LiH3N3C3O3Cl (R3m): calculated and measured properties

Lattice constant c: calculated: HSE06 10.04 Å | lab: 9.448 Å (synchrotron powder X-ray diffraction)
Lattice constant a: calculated: r²SCAN 7.725 Å; HSE06 7.713 Å; PBEsol 7.704 Å | lab: 7.708 Å (298 K, diffraction)
Volume: calculated: MACE-MPA-0 (machine-learned potential) 12.15 Å³/atom; r²SCAN 11.66 Å³/atom; HSE06 12.13 Å³/atom; PBEsol0 11.53 Å³/atom; LDA 10.79 Å³/atom; PBEsol 11.71 Å³/atom; OFR2 11.37 Å³/atom; r2SCAN+rVV10 11.25 Å³/atom | lab: 11.57 Å³/atom (298 K, diffraction)